optB86b-vdW predicts that a two-dimensional (2D) nanosheet of AgBrCl (Cm) (number of layers: 1) (remark: doubtful) has a work function of 6.35 eV.
HSE06 predicts that a La2Si2O7(110) slab (C2/m) (slab thickness = 11.4 Å) has a calculated smallest direct gap of 5.363 eV.
PBEsol gives a CrNb4Si3(101) slab (I4/mcm) (slab thickness = 4.4 Å) a mean distance to the nearest neighbour of 2.476 Å, a distance between the film's outermost nuclei of 2.962 Å and a shortest distance between two atoms of 1.979 Å.
r2SCAN predicts that Mn substituting for Pd (6-fold site) in Pd16Se7 (I-43m) (1 in 32) has a lattice constant a of 9.261 Å, a mean distance from the doped site to its 6 nearest neighbours of 2.666 Å and a change in volume per atom of 0.135 %.
HSE06+D3 predicts that a sheet of ZrSn2Se6 (R-3) (3 layers) has an electron affinity of 5.64 eV.
r2SCAN gives an Al5Co2(11-20) slab (R-3m) (slab thickness = 6.9 Å) (remark: doubtful: it includes the strain energy of another functional's geometry) a surface energy of 1.47 J/m².
PBEsol predicts that a neutral Cu vacancy (next to 9 Cu and 3 Rh) in Rh2Cu5 (P-1) (28-atom cell, Cu-rich) has a defect formation energy of 1.51 eV.
PBEsol gives the (010) surface of BeZnTe2 (Pna21) (8.2 Å film) an electron affinity of 3.22 eV.
LDA gives Cu_Zn (site 2 of 2) in HZn2BO4 (P21) (1/8 substitution) a net spin moment of the cell of 1 μB and a largest spin moment on one atom of 0.580 μB.
HSE06 predicts that the (110) surface of Sr2Sn3O8 (C2/m) (11.1 Å film) has a mean distance to the nearest neighbour of 2.085 Å, a distance between the film's outermost nuclei of 9.548 Å and a shortest distance between two atoms of 1.913 Å.
r2SCAN predicts that an AgLaO(100) slab (P4/nmm) (slab thickness = 6.0 Å) has an electron affinity of 2.06 eV.
PBEsol+DMFT gives VCrCsCl6 (P312) a largest lasting moment of a d shell in the paramagnet of 3.007 μB and a largest instantaneous moment of a d shell of 3.127 μB.
HSE06+D3(BJ) predicts that Cr_Sb in rhombohedral Sb2Te3 (1/14 substitution) has a substitution energy of -1.10 eV.
HSE06 gives a Zr5ScN6(010) slab (C2/m) (slab thickness = 4.8 Å) a work function of 2.78 eV.
PET-MAD-S 1.6 (machine-learned potential) predicts that In2CuAu8 (Immm) (remark: without LO-TO splitting) has a top optical phonon of 144 cm⁻¹.
HSE06 predicts that a L21 AlPd2Sc(110) slab (slab thickness = 6.7 Å) has a calculated band gap of 0.00 eV.
PBEsol predicts that a CdCoMnSi(110) slab (P4mm) (slab thickness = 3.9 Å) has a surface energy of 1.75 J/m².
HSE06 gives Co substituting for Fe in MnFe3Si4 (R3) (1 in 12) (remark: doubtful: it includes the strain energy of another functional's geometry) a substitution energy of -1.00 eV.
rev-vdW-DF2 gives Pb_Mg (12-fold site) in anticotunnite Mg2Si (1/16 substitution) a density of states within about 0.4 eV of the Fermi level of 0.246 states/eV per atom.
HSE06 predicts that a ReO3-type ZrCaF6(001) slab (slab thickness = 8.5 Å) has a surface energy of 0.28 J/m².
HSE06 predicts that a ZnCd2SeTe2(100) slab (I-4m2) (slab thickness = 8.8 Å) has an ionization potential of 5.81 eV.
r2SCAN predicts that a neutral Au vacancy (14-fold site) in CaPd2Au10 (P-1) (26-atom cell) has a density of states within about 0.4 eV of the Fermi level of 0.318 states/eV per atom.
BLYP predicts that Al3Sr2 (Cmcm) (remark: doubtful: it includes the strain energy of another functional's geometry) has an energy of formation of -0.44 eV per atom.
r2SCAN gives a BiInCuCo(010) slab (Pmc21) (slab thickness = 16.4 Å) (remark: doubtful: it includes the strain energy of another functional's geometry) a surface energy of 0.40 J/m².
HSE06 gives a CuAg2Mg(100) slab (I4/mmm) (slab thickness = 6.0 Å) (remark: doubtful) a work function of 4.10 eV.
PBEsol gives scheelite-type RuKO4 a density of states within about 0.4 eV of the Fermi level of 0.600 states/eV per atom, a spin polarisation near the Fermi level of 40.34 % and a largest spin moment on one atom of 0.409 μB. When it is measured, the ordered moment is 0.57 μB (for Ru, 3.5 K, neutron powder diffraction).
r2SCAN gives W_Pt in Cu3Au-type Ni3Pt (1/8 substitution) a density of states within about 0.4 eV of the Fermi level of 1.148 states/eV per atom, a spin polarisation near the Fermi level of -58.04 %, a net spin moment of the cell of 17.64 μB and a largest spin moment on one atom of 0.819 μB.
PET-OMat-S (machine-learned potential) predicts that Cd_Hg (site 2 of 2) in Hg3BeTe4 (I-42m) (1/12 substitution) has a substitution energy of -0.60 eV.
PET-OMat-S (machine-learned potential) gives Tl2LaNaI6 (R3) an energy of formation of -1.27 eV per atom.
r2SCAN predicts that the (100) surface of WAlO4 (Cmmm) (9.5 Å film) has a density of states within about 0.2 eV of the Fermi level of 0.294 states/eV per atom.
r2SCAN gives enargite Cu3AsS4 a calculated widest gap near the Fermi level of 1.000 eV and a calculated gap between filled and empty levels of 0.154 eV. Measurements on it find a band gap of 1.24 eV.
TM predicts that Bi_V in A15 PtV3 (1/24 substitution) has a density of states within about 0.4 eV of the Fermi level of 1.139 states/eV per atom.